Compound & Symmetry & System & Functional & Remark & Result & measured \\
\hline
GaRu$_{5}$Hf$_{4}$ & P4/mmm & - & vdW-DF3-opt1 & - & density of states N(E) averaged over approximately E$_{F}$ ± 0.2 eV 0.232 states/eV per atom & - \\
PdCr$_{2}$Se$_{6}$ & P-31m & at a pressure of 2 GPa & PBEsol & - & density of states N(E) averaged over approximately E$_{F}$ ± 0.2 eV 0.479 states/eV per atom; spin polarization around the Fermi energy 56.04 %; max. atomic spin moment m$_{s}$ 2.446 μ_B & - \\
Ta3Au & Cmmm & at 8 GPa & TPSS & - & density of states N(E) averaged over approximately E$_{F}$ ± 0.2 eV 0.753 states/eV per atom; average electron speed at the Fermi level 4.163 10⁵ m/s & - \\
In$_{3}$CuPt$_{2}$La$_{3}$ & P-62m & [0001], [1-100] shear strain component = +1.5% & GAM & - & density of states N(E) averaged over approximately E$_{F}$ ± 0.2 eV 0.635 states/eV per atom; energy difference ΔE with respect to the unstrained lattice -16.96 meV atom⁻¹; shear stress 0.780 GPa & - \\
Zn$_{2}$Sn$_{3}$Te$_{5}$ & R-3m & at a pressure of 6 GPa & LDA & - & density of states N(E) averaged over approximately E$_{F}$ ± 0.2 eV 0.188 states/eV per atom & - \\
DyCd$_{3}$ & Fm-3m & - & LDA & not the ground state; doubtful: the run may have ended in a false, metastable or unconverged electronic or spin state & density of states N(E) averaged over approximately E$_{F}$ ± 0.2 eV 4.286 states/eV per atom; average electron speed at the Fermi level 0.668 10⁵ m/s; spin polarization around the Fermi energy -94.67 % & - \\
bcc aluminum & - & - & HSE06 & - & density of states N(E) averaged over approximately E$_{F}$ ± 0.2 eV 0.355 states/eV per atom; average electron speed at the Fermi level 18.62 10⁵ m/s & - \\
FeIr6Cu & P4/mmm & - & SOGGA & - & density of states N(E) averaged over approximately E$_{F}$ ± 0.2 eV 1.389 states/eV per atom; spin polarization around the Fermi energy 18.97 %; max. atomic spin moment m$_{s}$ 1.800 μ_B & - \\
Co$_{2}$ZrP$_{2}$ & I4/mmm & - & HSE06 & - & density of states N(E) averaged over approximately E$_{F}$ ± 0.2 eV 0.220 states/eV per atom; spin polarization around the Fermi energy -19.05 %; max. atomic spin moment m$_{s}$ 0.847 μ_B & - \\
L12 GaFe$_{3}$ & - & - & LDA (VWN) & - & density of states N(E) averaged over approximately E$_{F}$ ± 0.2 eV 0.642 states/eV per atom; average electron speed at the Fermi level 2.562 10⁵ m/s; spin polarization around the Fermi energy 3.17 %; max. atomic spin moment m$_{s}$ 2.265 μ_B & GaFe3 (Fm-3m): ordered moment = 1.7 μB (for Fe) \\
NbHf$_{2}$S$_{3}$Te$_{3}$ & P3m1 & - & EV93 & - & density of states N(E) averaged over approximately E$_{F}$ ± 0.2 eV 0.503 states/eV per atom & - \\
Ta4Nb3W & P4/mmm & +1.6% uniaxial strain along [100] & HSE06 & - & density of states N(E) averaged over approximately E$_{F}$ ± 0.2 eV 1.002 states/eV per atom & - \\
ordered Ba$_{0.5}$Sr$_{0.5}$MgIn$_{3}$ & C222 & (001)-plane biaxial strain: -4.5%, cell clamped out of plane & PBEsol & - & density of states N(E) averaged over approximately E$_{F}$ ± 0.2 eV 0.298 states/eV per atom; energy difference ΔE with respect to the unstrained lattice 41.76 meV atom⁻¹; average in-plane stress (tensile positive) -6.035 GPa & - \\
Ta$_{5}$CN$_{4}$ & R-3m & at a pressure of 3 GPa & HSE06 & - & density of states N(E) averaged over approximately E$_{F}$ ± 0.2 eV 0.318 states/eV per atom & - \\
Y3PtAg2 & P4/mmm & - & WC & - & density of states N(E) averaged over approximately E$_{F}$ ± 0.2 eV 0.759 states/eV per atom & - \\
Ga$_{2}$Fe$_{5}$Ge & I4/mmm & - & r2SCAN & - & density of states N(E) averaged over approximately E$_{F}$ ± 0.2 eV 0.793 states/eV per atom; spin polarization around the Fermi energy -49.05 %; max. atomic spin moment m$_{s}$ 2.661 μ_B & - \\
CuRh$_{8}$ & I4/mmm & - & r2SCAN & - & density of states N(E) averaged over approximately E$_{F}$ ± 0.2 eV 1.599 states/eV per atom & - \\
BiTiPb$_{2}$Se$_{6}$ & R-3 & (0001)-plane biaxial strain: -3%, cell clamped out of plane & MS1 & - & density of states N(E) averaged over approximately E$_{F}$ ± 0.2 eV 0.465 states/eV per atom & - \\
V$_{2}$Ta$_{2}$C$_{3}$ & R3m & - & revTPSS & - & density of states N(E) averaged over approximately E$_{F}$ ± 0.2 eV 0.433 states/eV per atom & - \\
MnCrSe$_{4}$ & C2/m & - & optPBE-vdW & - & density of states N(E) averaged over approximately E$_{F}$ ± 0.2 eV 0.395 states/eV per atom; spin polarization around the Fermi energy 61.69 %; max. atomic spin moment m$_{s}$ 3.041 μ_B & - \\
Pb$_{2}$Rh$_{3}$Ba & P6/mmm & in the BaRh$_{3}$Sn$_{2}$ lattice & r2SCAN & - & density of states N(E) averaged over approximately E$_{F}$ ± 0.2 eV 0.330 states/eV per atom & - \\
Pd$_{2}$SrSi$_{2}$ & P4/nmm & - & r2SCAN & - & density of states N(E) averaged over approximately E$_{F}$ ± 0.2 eV 0.436 states/eV per atom & - \\
MoNb$_{8}$ & I4/mmm & - & PBEsol & - & density of states N(E) averaged over approximately E$_{F}$ ± 0.2 eV 1.273 states/eV per atom & - \\
chromium(II) selenide (CrSe) & P6$_{3}$/mmc & - & r2SCAN & - & density of states N(E) averaged over approximately E$_{F}$ ± 0.2 eV 0.357 states/eV per atom; spin polarization around the Fermi energy 99.46 %; max. atomic spin moment m$_{s}$ 3.572 μ_B & ordered moment = 2.9 μB (powder, for Cr, in the basal plane, neutron diffraction) \\
Ir$_{6}$WTi & P-6m2 & - & r2SCAN & - & density of states N(E) averaged over approximately E$_{F}$ ± 0.2 eV 0.367 states/eV per atom; G$_{H}$ 207.6 GPa; Young's modulus (Voigt–Reuss–Hill average) 520.0 GPa; elastic tensor component C$_{11}$ 649.9 GPa; elastic tensor component C$_{12}$ 205.2 GPa; elastic tensor component C$_{13}$ 184.9 GPa & - \\
strontium mononitride (SrN) & C2/m & - & r2SCAN & - & density of states N(E) averaged over approximately E$_{F}$ ± 0.2 eV 0.500 states/eV per atom & - \\
AlRh$_{3}$Pt & Imm2 & - & PBEsol & - & density of states N(E) averaged over approximately E$_{F}$ ± 0.2 eV 0.961 states/eV per atom; G$_{H}$ 98.94 GPa; Young's modulus (Voigt–Reuss–Hill average) 262.6 GPa; ν (Hill average) 0.327; polycrystalline P-wave velocity 5.497 km s⁻¹; aggregate shear-wave velocity V$_{S}$ 2.786 km s⁻¹ & - \\
GaHf$_{2}$C & R3m & at a pressure of 8 GPa & HSE06 & doubtful: the average over energy may be far from the value at the Fermi level itself, and can even change the other way & density of states N(E) averaged over approximately E$_{F}$ ± 0.2 eV 0.188 states/eV per atom & - \\
GaNi$_{2}$Ti & P4/mmm & biaxially strained by +1.6% in the (001) plane & LDA & - & density of states N(E) averaged over approximately E$_{F}$ ± 0.2 eV 0.856 states/eV per atom; average electron speed at the Fermi level 2.318 10⁵ m/s & - \\
AlCdPt$_{6}$ & P4/mmm & - & LDA & - & density of states N(E) averaged over approximately E$_{F}$ ± 0.2 eV 0.824 states/eV per atom & - \\
AgCu$_{7}$ & Fm-3m & - & HSE06 & - & density of states N(E) averaged over approximately E$_{F}$ ± 0.2 eV 0.252 states/eV per atom & - \\
Ti5In4Al & P4/mmm & - & r2SCAN & - & density of states N(E) averaged over approximately E$_{F}$ ± 0.2 eV 0.764 states/eV per atom & - \\